First-principles data

Q: What does TPSSh give for diindium pentatelluride (In2Te5) (space group Cmc21)?
A: The calculated electronic band gap is 1.3 eV.

Q: What does TM give for a neutral H interstitial (H_{i}) in BaOsBiO6 (space group P312) (27-atom supercell, elemental reference states) (remark: doubtful: it includes the strain energy of another functional's geometry)?
A: The formation energy is 1.0 eV.

Task: estimate the r²SCAN result for the (100) surface of Co2Ni3Al2 (space group C2/m) (11.2 Å film) (remark: doubtful).
Answer: work function 4.2 eV

Task: estimate the r²SCAN result for TaPt3 (space group Pmmn).
Answer: lattice constant a 4.584 Å, b 5.566 Å, c lattice constant 4.888 Å, mass density 20.40 g/cm³, mean distance to the closest neighbouring atom 2.776 Å and average distance between Ta and its 12 nearest neighbours 2.801 Å
Experimentally, it has a = 4.56, b = 5.538, c = 4.874 Å (diffraction, on the paper's own axes).

Q: What does PBEsol give for the (010) surface of ScInAlN3 (space group C2/c) (14.0 Å film)?
A: The surface energy is 2.2 J m-2.

Task: estimate the r²SCAN result for SiSn (space group P-3m1).
Answer: formation energy 0.1 eV/atom

Q: What does r²SCAN give for substitutional Mg on the Zr site (MgZr) (7-fold site) in Zr5Te4 (space group I4/m) (sublattice concentration 1/15)?
A: The substitutional energy is 1.1 eV.

Q: What does r2SCAN+SOC give for substitutional Bi on the Se site (BiSe) (next to 3 Ta) in ZrTaSe4 (space group P-3m1) (sublattice concentration 1/16) (remark: doubtful: it includes the strain energy of another functional's geometry)?
A: The substitutional energy is 1.9 eV.

Q: What does BLYP give for the (100) facet of Co3Si (space group I4/mmm) (3.5 Å thick film)?
A: The work function is 4.0 eV.

Q: What does r2SCAN+rVV10 give for substitutional Fe on the vanadium site (Fe_{V}) in lutetium orthovanadate (LuVO4) (space group C2/c) (sublattice concentration 1/4)?
A: The calculated largest energy gap near the Fermi level is 0.862 eV and the calculated E_gap (HOMO-LUMO) is 0.862 eV.
When undoped LuVO4 (I41/amd) is measured, the band gap is 3.8 eV (single crystal).

Task: estimate the PBEsol result for Cs6Na3Ir3O2Cl16 (space group P1) (two solute atoms near each other).
Answer: total spin magnetic moment of the cell 2 μB, maximum local spin moment 0.673 μB and energy change ΔE on forming the pair from isolated defects -0.493 eV

Task: estimate the PBEsol result for the neutral Te vacancy (VTe) in Y4N2STe2 (space group C2/m) (calculated in a cell of 27 atoms) (remark: doubtful: the moment doesn't fit the electron count, so bands are partly filled on this k-mesh).
Answer: total spin magnetic moment of the cell 0.673 μB and maximum local spin moment 0.030 μB

Q: What does r2SCAN+D3(BJ)-ATM give for the neutral La vacancy (VLa) (site 1 of 2) in La2YLuO6 (space group R3) (30-atom supercell, elemental reference states)?
A: The formation energy is 13.3 eV.

Q: What does r²SCAN give for the (100) facet of LaAu2Zn2 (space group I4/mmm) (4.1 Å thick film)?
A: The mean distance to the closest neighbouring atom is 2.704 Å, the extent of the slab's atomic coordinates along the surface normal is 2.355 Å and the shortest interatomic distance is 2.624 Å.

Task: estimate the GW (G₀W₀@r2SCAN) result for W substituting for Al in AgAlTe2 (space group I-42d) (1 in 8).
Answer: calculated E_gap (HOMO-LUMO) 0.488 eV

Task: estimate the MS-B86bl result for the (100) facet of MnNiP (space group P4/nmm) (8.4 Å thick film).
Answer: net magnetic moment μ 1.1 μB/atom

Task: estimate the BLYP result for the (001) surface of AuBiAs (space group P213) (13.1 Å film) (remark: doubtful: it includes the strain energy of another functional's geometry).
Answer: surface energy 0.1 J m-2

Q: What does r²SCAN give for substitutional Ru on the Rh site (RuRh) (next to 6 Co and 6 Rh) in Rh2Co3 (space group P-6m2) (dopant: Ru, 25%)?
A: The density of states N(E) averaged over approximately EF ± 0.4 eV is 1.075 states/eV per atom, the spin polarisation in the vicinity of the Fermi level is -26.47 %, the total spin magnetic moment of the cell is 11.57 μB and the maximum local spin moment is 2.057 μB.

Q: What does WC+SOC give for RuPt (space group P4/mmm)?
A: The calculated electronic band gap is 0.0 eV.

Q: What does r²SCAN give for a neutral Ni-on-Ga antisite in Ni9Ga2As (space group P4/mmm) (48-atom cell)?
A: The average outward breathing displacement of the defect's nearest neighbours is -0.022 Å and the maximum host-atom displacement is 0.026 Å.

Task: estimate the PBEsol result for the (010) surface of Ag2ZnIn2S5 (space group Cm) (6.0 Å film).
Answer: valence band maximum below the vacuum level 5.0 eV

Q: What does PET-OMat-S+D3(BJ) (machine-learned potential) give for ordered La2Te0.75S2.25 (space group C2)?
A: The formation energy is -2.0 eV/atom.

Q: What does r2SCAN+D3(BJ)-ATM give for the (110) facet of IrPtSi (space group F-43m) (11.9 Å thick film) (remark: doubtful: it includes the strain energy of another functional's geometry)?
A: The surface energy is 2.4 J m-2.

Task: estimate the rev-vdW-DF2 result for an atomically thin sheet of Sb2S2Te (space group R-3m) (1 monolayer).
Answer: energy of cleavage 0.3 J m-2

Task: estimate the PBEsol result for the (100) facet of Cs2MoOF5 (space group I4mm) (9.7 Å thick film).
Answer: valence band maximum below the vacuum level 4.3 eV

Task: estimate the LDA result for Ca2Au4AgGa3 (space group P-4m2) (remark: doubtful: it includes the strain energy of another functional's geometry).
Answer: formation energy -0.5 eV/atom

Q: What does PBEsol give for the (110) facet of MgW4Ir5 (space group P4/mmm) (3.9 Å thick film)?
A: The density of states N(E) averaged over approximately EF ± 0.2 eV is 0.915 states/eV per atom.

Task: estimate the MACE-MPA-0 (machine-learned potential) result for MnPt2Pd6 (space group C2/m) (remark: not the ground state).
Answer: Voigt–Reuss–Hill shear modulus 58.65 GPa, modulus of elasticity (Hill average) 157.8 GPa, maximum zone-centre vibrational frequency of the computational cell 195.7 cm-1, Poisson's ratio (Hill) 0.345, polycrystalline longitudinal sound velocity 4.360 km/s and polycrystalline transverse sound velocity 2.122 km/s

Q: What does MACE-MPA-0+D3(BJ) (machine-learned potential) give for copper germanate (CuGeO3) (space group C2/m) (remark: not the ground state; without LO-TO splitting)?
A: The maximum zone-center phonon frequency (no LO-TO splitting) is 693 cm-1.
When CuGeO3 (orthorhombic, Pmma) is measured, the highest zone-centre phonon is 880 cm⁻¹ (powder, 300 K, FT-Raman spectroscopy).

Q: What does r²SCAN give for the (100) facet of CaRuCoSi2 (space group I-4m2) (8.0 Å thick film)?
A: The mean distance to the closest neighbouring atom is 2.428 Å, the extent of the slab's atomic coordinates along the surface normal is 6.195 Å and the shortest interatomic distance is 2.240 Å.

Q: What does HSE06 give for the neutral Ga vacancy (VGa) in Sr3Ga2As4 (space group C2/c) (calculated in a cell of 36 atoms)?
A: The calculated largest energy gap near the Fermi level is 0.566 eV, the calculated E_gap (HOMO-LUMO) is 0.407 eV, the total spin magnetic moment of the cell is 1 μB and the maximum local spin moment is 0.338 μB.

Q: What does HSE06 give for the (101) facet of Ti2WGe2 (space group P4/mbm) (12.3 Å thick film)?
A: The density of states N(E) averaged over approximately EF ± 0.2 eV is 0.376 states/eV per atom.